Computed values

Pt substituting for Ni (site 1 of 3) in Mg3Ni5O8 (space group R-3m) (1 in 10) was studied in r2SCAN (remark: not the ground state), where its lattice constant a equals 5.975 Å, its lattice constant c equals 14.57 Å, its mean distance from the doped site to its 6 nearest neighbours equals 2.233 Å and its change in volume per atom equals 2.864 %.
Within r2SCAN, Sc14HfTi (space group Amm2) is found to have a lattice constant a of 10.26 Å, a lattice constant b of 6.561 Å and a lattice constant c of 11.44 Å.
A Zn-on-Si substitution (Zn_Si) in Ca4Al3Si (space group Pmm2, orthorhombic) (1/4 substitution) was studied in r2SCAN, where its lattice constant a equals 4.339 Å, its lattice constant b equals 4.397 Å, its lattice constant c equals 11.45 Å, its mean distance from the doped site to its 2 nearest neighbours equals 2.595 Å and its change in volume per atom equals 0.627 %.
A Zr-on-Cu substitution (Zr_Cu) in stannite Cu2ZnSnS4 (1/10 substitution) was studied in r2SCAN, where its lattice constant a equals 5.458 Å, its lattice constant c equals 11.03 Å, its mean distance from the doped site to its 4 nearest neighbours equals 2.446 Å and its change in volume per atom equals 3.712 %.
Within r2SCAN, a Cr-on-Fe substitution (Cr_Fe) in Fe2PtPdSi2 (space group P4mm, tetragonal) (1/8 substitution) is found to have a lattice constant a of 3.563 Å, a lattice constant c of 6.250 Å, a mean distance from the doped site to its 8 nearest neighbours of 2.510 Å and a change in volume per atom of 1.421 %.
Within r2SCAN, Nb3Au2 (space group I4/mmm, tetragonal) is found to have a lattice constant a of 3.401 Å, a lattice constant c of 15.29 Å, a density of 12.63 g/cm³, a mean distance to the nearest neighbour of 2.844 Å and a shortest distance between two atoms of 2.843 Å. Measurements on it find a = 3.38, c = 15.18 Å (diffraction).
Within r2SCAN, CsHg (space group P-1, triclinic) is found to have a lattice constant a of 7.288 Å, a lattice constant b of 7.593 Å, a lattice constant c of 7.685 Å, a density of 5.673 g/cm³, a mean distance to the nearest neighbour of 3.465 Å and a mean distance from Cs to its 13 nearest neighbours of 4.297 Å. Experimentally, CsHg (P-1) has a density of 5.91 g/cm³ (KHg type, triclinic).
Within PBEsol, a (100)-oriented film of ScHfIr2 (t_film ≈ 9 Å, surface ∥ parent {110}_cubic) is found to have a lattice constant a of 4.389 Å, a lattice constant b of 6.914 Å, a mean distance to the nearest neighbour of 2.723 Å and a height between the outermost atoms of 7.054 Å.